First-principles data

At the PBEsol+D3(BJ) level, NaCaCdBi in F-43m shows an E_f of -0.49 eV atom⁻¹.

At the TASK level, triclinic AgOS3VZn in P1 shows a calculated energy band gap of 1.03 eV.

According to PBEsol, monoclinic FeNbTi2V2 in C2/m ((100) biaxial strain, ε = -4.5%) (remark: without LO-TO splitting) has a highest Γ-point phonon frequency of 416 cm-1.

As measured, unstrained Sb (R-3m) has a highest zone-centre phonon of 155.8 cm⁻¹ (single crystal, 7 K, femtosecond pump-probe reflectivity). According to PET-OMAD-S (machine-learned potential), rhombohedral Sb in R-3m (+1.12% shear strain between [1-100] and [0001]) (remark: without LO-TO splitting) has a highest Γ-point phonon frequency of 134 cm-1.

At the PET-OMAD-S (machine-learned potential) level, tetragonal AlBaSc in I4/mmm shows a B_0 of 31 GPa.

According to PBEsol, MgZnTh2N4 in Pmm2 has an E_f of -1.12 eV atom⁻¹.

According to HSE06, tetragonal SbTaTi in I4/mmm has an E_f of -0.42 eV atom⁻¹.

According to AM05, tetragonal La2OY2 in P4/mmm has a density of states N(E) averaged over approximately E_F ± 0.2 eV of 1.184 states/eV per atom.

At the HSE06 level, tetragonal AgCaSr2 in P4mm shows a calculated energy band gap of 0.00 eV.

At the PBEsol level, tetragonal GeMg4Mn4Si2Sn in I4mm shows a magnetic moment of 0.64 μB/atom.

At the PBEsol level, orthorhombic CGeSi2 in Pmm2 (-0.75% uniaxial deformation along [010]) (remark: doubtful: the k-mesh, or the interpolation on it, may be too coarse) shows a density of states N(E) averaged over approximately E_F ± 0.2 eV of 0.188 states/eV per atom, an average Fermi velocity of 5.614 10⁵ m/s, a ħω_p (directional average) of 3.493 eV, a ρ × λ (directional average) of 25.51 10⁻¹⁶ Ω m², a ΔE vs. the undeformed cell of 0.368 meV per atom and an applied uniaxial stress (σ > 0 for tension) of -1.076 GPa.

According to PET-OMat-S (machine-learned potential), In4AsSb3 in Pmm2 (-2% biaxial strain in the (001) plane) (remark: without LO-TO splitting) has a highest Γ-point phonon frequency of 195 cm-1.